DFT results

1. Pd2NiAu3Sn6 in C2/m, (110) surface, 4.0 Å film: MACE-MPA-0 (machine-learned potential) surface energy per unit area 0.62 J m-2
2. Sn2S3, neutral sulfur vacancy (4-fold site) in a sheet, 30-atom cell: HSE06 VBM depth below vacuum 5.56 eV
3. triclinic Te4O6Cl3F in No. 1: r2SCAN+D3(BJ) (remark: doubtful) directionally averaged hole effective mass (harmonic mean) 3.205 m0
4. L1₂-ordered AgPd3(311) surface, 10.6 Å film: MACE-MPA-0 (machine-learned potential) surface energy per unit area 1.45 J m-2
5. Cd3Hg2SeS4 in Imm2: PBEsol average volume per atom 25.7 Å^3/atom
6. monoclinic Ru2NaKO6 in No. 15: r2SCAN (remark: not the ground state) lowest zone-center optical phonon frequency (negative if imaginary) 53.25 1/cm
7. Ag2CdSnS4 in Pmn21: GW (G0W0@HSE06) computed Eg 1.57 eV
8. tetragonal MoSrO4, substitutional erbium impurity at the molybdenum site, 1 in 4: TASK M_tot per cell 6 μ_B, highest spin magnetic moment among all atomic sites 3.099 μ_B
9. triclinic La3Sr3Na3O2F16 in No. 1, far pair: HISS (remark: doubtful) computed widest gap in the density of states around EF 4.849 eV
10. rhombohedral HfS2 in No. 166, two-dimensional (2D) nanosheet, 3 layers: HSE06+D3 mean nearest-neighbour distance 2.533 angstrom, height difference Δz between the highest and lowest atoms 15.13 angstrom, average layer-to-layer distance 6.130 angstrom
11. AgSbO3 in C2/m, neutral Ag-on-Sb antisite, 30-atom cell: HSE06 computed widest gap in the density of states around EF 1.090 eV, computed HOMO-LUMO gap 1.090 eV [expt.: AgSbO3 (R-3): optical gap 2.5 eV (at room temperature, by spectroscopic ellipsometry, on a pressed pellet)]
12. NbS3-I in No. 2: DD-r2SCANH computed widest gap in the density of states around EF 1.080 eV, computed HOMO-LUMO gap 1.080 eV [expt.: band gap 1.0 eV (photoconduction edge)]
13. HfZrTi2N4 in P4mm: HSE06 computed Eg 0.00 eV
14. monoclinic Au3SrGe in No. 12, neutral native strontium interstitial, 30-atom cell: PBEsol (remark: doubtful: the average over energy may be far from the value at the Fermi level itself, and can even change the other way) density of electronic states g(E) within roughly 0.4 eV on either side of the Fermi level 0.378 states/eV per atom
15. rhombohedral LaLuO2(11-20) surface in No. 166, 10.1 Å film: r2SCAN+D4 density of electronic states g(E) within roughly 0.2 eV on either side of the Fermi level 0.414 states/eV per atom
16. hexagonal La2O3: PBEsol+U computed widest gap in the density of states around EF 3.784 eV, computed HOMO-LUMO gap 3.784 eV [expt.: band gap 6.0 eV (approximate)]
17. orthorhombic Cd2Mg2S3Te in No. 65, neutral tellurium vacancy, 32-atom cell: r2SCAN density of electronic states g(E) within roughly 0.4 eV on either side of the Fermi level 0.069 states/eV per atom
18. tetragonal AuAsO4(100) surface in No. 82, 12.1 Å film: r2SCAN surface energy per unit area 0.45 J m-2
19. KIrSe2 in R-3m, (11-20) surface, 11.6 Å film: HSE06 CBM depth below vacuum 2.92 eV
20. orthorhombic SnAg4Sr2Ge3 in No. 21, substitutional lithium impurity at the silver site (site 1 of 3), 1 in 12: HSE06 density of electronic states g(E) within roughly 0.4 eV on either side of the Fermi level 0.362 states/eV per atom
21. ZrCoCu2 in Fmmm: BEEF-vdW density of electronic states g(E) within roughly 0.4 eV on either side of the Fermi level 0.391 states/eV per atom
22. tetragonal Zr4ScN5 in No. 87: PET-MAD-S 1.6 (machine-learned potential) (remark: without LO-TO splitting) highest phonon wavenumber at q = 0 (without LO–TO splitting) 492 1/cm
23. monoclinic GaAg8Ca3 in No. 8, neutral calcium vacancy (next to 12 Ag, 3 Ca and 1 Ga), 36-atom cell, from the pure elements: PET-OMAD-S (machine-learned potential) formation enthalpy 1.79 eV
24. YZnGeN3 in Cc, Ga substituting for Ge, 1 in 6: r2SCAN M_tot per cell 1 μ_B, highest spin magnetic moment among all atomic sites 0.379 μ_B